[rSCAN] Tl6TaNbS4Se4 (space group Cmm2): computed bandgap = 2.14 eV
[HSE06@PBE] ilmenite-type ZnGeO3 (space group R-3): computed bandgap = 4.28 eV
[B3LYP] cubic perovskite CaTiO3: computed bandgap = 3.74 eV; vs experiment: CaTiO3 (Pnma): band gap = 3.5 eV (approximate value)
[HSE06+D3(BJ)] In2GaP2As (space group Imm2), (010)-oriented surface, 8.3 Å film: computed bandgap = 1.67 eV
[revTPSS] InGa3P3Sb (space group P1): computed bandgap = 0.53 eV
[PBE+D3] Ca2SbCl (space group P3m1), (11-20)-oriented surface, 9.2 Å film: computed bandgap = 1.31 eV
[HSE06] Bi2Te3 (space group R-3m), atomically thin sheet, 1 layer: computed bandgap = 1.50 eV; vs experiment: Bi2Te3 (R-3m): band gap = 0.1 eV (film, 2 layers, Scanning tunnelling spectroscopy)
[PBE+D3(BJ)] TiSnS4 (space group P2/m), atomically thin sheet, 2 layers: computed bandgap = 0.00 eV
[PBE0@PBE] zinc-blende SiGe, (110)-oriented surface, 11.9 Å film, hydrogen-capped: computed bandgap = 2.33 eV; vs experiment: Si0.5Ge0.5 (alloy, amorphous): optical gap = 1.43 eV (film, hydrogenated a-Si,Ge:H, about 50 at.% Ge, magnetron sputtered, Tauc plot)
[PBE] PtNiGe (space group I-4m2), (100)-oriented surface, 9.7 Å film: computed bandgap = 0.00 eV
[HSEsol] wurtzite ZnSe (space group P63mc), (10-10) surface, 3.4 Å film: computed bandgap = 3.34 eV; vs experiment: bulk ZnSe (wurtzite, P63mc): band gap = 2.8 eV
[non-SCC DFTB+LJ (tight binding)] 3R-MoS2, atomically thin sheet, 1 layer: computed bandgap = 2.14 eV
[PBEsol] 2H-GeC: computed bandgap = 2.27 eV
[HSE06] Zr8S12TeSe3, atomically thin sheet: computed bandgap = 1.17 eV
[PBE] SrRuO3 (space group Pnma), (001)-oriented surface, 5.6 Å film: computed bandgap = 0.00 eV; vs experiment: bulk SrRuO3 (Pnma): band gap = 0 eV (a metal, no gap)
[BLYP] Sr3CdGe4Si (space group Cm): computed bandgap = 0.00 eV
[AM05] In2Hf2O7 (space group C2/m): computed bandgap = 2.63 eV
[PBE] anti-ThCr2Si2-type La2BiO2, (100)-oriented surface, 6.1 Å film: computed bandgap = 0.00 eV
[PBE+D3(BJ)] wurtzite AlP (space group P63mc), (10-10) surface, 6.6 Å film: computed bandgap = 1.83 eV; vs experiment: bulk AlP (cubic, F-43m): band gap = 2.42 eV
[PBEsol] AlBSb2 (space group R3m), (11-20)-oriented surface, 6.0 Å film: computed bandgap = 0.00 eV
[revPBE] rock-salt PbSe (space group Fm-3m), (001) surface, 9.3 Å film: computed bandgap = 0.86 eV; vs experiment: bulk PbSe (NaCl type, Fm-3m): band gap = 0.26 eV (at L)
[r²SCAN] GaAlBi2 (space group P3m1), (11-20)-oriented surface, 4.5 Å film: computed bandgap = 1.40 eV
[HSE03] Sb2SeTe2 (space group R3m), atomically thin sheet, 3 layers: computed bandgap = 0.29 eV; vs experiment: bulk Sb2SeTe2 (alloy, R-3m): band gap = 0.24 eV (300 K, infrared transmission)
[HSE06@PBE] wurtzite BN, (11-20)-oriented surface, 12.7 Å film: computed bandgap = 5.44 eV; vs experiment: bulk BN (phase not stated): band gap = 6.0 eV (indirect)
[HSE06@PBE] GaAlO3 (space group R-3): computed bandgap = 5.86 eV; vs experiment: GaAlO3 (alloy, R-3c): band gap = 6.45 eV (film, XPS energy-loss onset)
[PBE0@PBE] Ga3As2PO12 (space group C2): computed bandgap = 6.12 eV
[PBEsol] anti-K2NiF4-type Sr4Sb2O: computed bandgap = 0.88 eV
[rSCAN] SnSiGe2 (space group Pmm2): computed bandgap = 0.00 eV
[PBE] LaNi2SnSi (space group I4mm), (100)-oriented surface, 8.5 Å film: computed bandgap = 0.00 eV
[LDA] FeCoPtNi (space group P4mm), (110)-oriented surface, 5.5 Å film: computed bandgap = 0.00 eV
[HSE06@PBE] ZrSiO4 (space group I4_1/amd), (110)-oriented surface, 9.3 Å film: computed bandgap = 6.48 eV; vs experiment: bulk ZrSiO4 (I41/amd): band gap = 7.1 eV (estimate from synchrotron-excited luminescence spectra)
[AM05] BaSrTi2O6 (space group Fm-3m): computed bandgap = 1.82 eV; vs experiment: Ba0.5Sr0.5TiO3 (alloy, Pm-3m): optical gap = 3.2 eV (film, spin-coated at 8000 rpm on Si(100), annealed 850 C, reflectance Tauc plot)